First-principles data

Within PBE, Ta₂O₅ (Cm) is found to have a CBM effective mass of 2.28 m_0.
Within r2SCAN, PbGe (I-4m2) (on the lattice of SnGe) is found to have a computed band gap Eg of 0.00 eV.
Within GW (G₀W₀@PBE), CaF2 (Fm-3m) (+2.4% biaxial strain in the (001) plane, other dimensions held) is found to have a computed minimum direct band gap of 10.51 eV. In the lab, unstrained CaF2 (fluorite, Fm-3m) shows a smallest direct gap of 11.7 eV (single crystal, Γ15-Γ1 interband transition, above exciton peak, reflection spectra).
Within LAK, Ti₂NbN₃ (I4/mmm) (+2.25% biaxial strain in the (001) plane, other dimensions held) is found to have a density of states N(E) averaged over approximately EF ± 0.2 eV of 0.458 states/eV per atom.
RuAgCu (P3m1) was studied in PBEsol, where its E_form equals 0.34 eV per atom.
GeO₂ (I4₁/amd) was studied in PBE, where its static k value equals 12.8. When GeO2 (phase not stated) is measured, the static permittivity is 7.44 (in the basal plane, 298 K, infrared).
rock-salt SnS (Fm3̄m) was studied in r2SCAN, where its volume equals 24.3 A^3/atom. Experiment gives SnS (Fm-3m) a volume of 24.39 Å³/atom (diffraction).
Pb₃Sn₂ZnSe₆ (P4mm) was studied in PET-MAD-S 1.6 (machine-learned potential), where its min. optical phonon freq. at Γ (imag. as negative) equals -125.5 cm^-1.
MnFeNi₆ (P4/mmm) (+0.8% uniaxial strain along [001]) was studied in PET-OMat-S (machine-learned potential), where its volume equals 11.2 A^3/atom.
Within PBE+U, Rb₂Fe₂As₂O₇ (Imm2) is found to have an a of 5.708 angstrom, a b lattice parameter of 9.772 angstrom and a lattice parameter c of 9.484 angstrom.
InGa₂P₃ (I4̄m2) was studied in HSE03, where its computed band gap Eg equals 1.95 eV.
dhcp Al (P63/mmc) was studied in PBEsol, where its volume equals 16.3 A^3/atom. Measurements on Al (Fm-3m) find a volume of 16.41 Å³/atom (diffraction).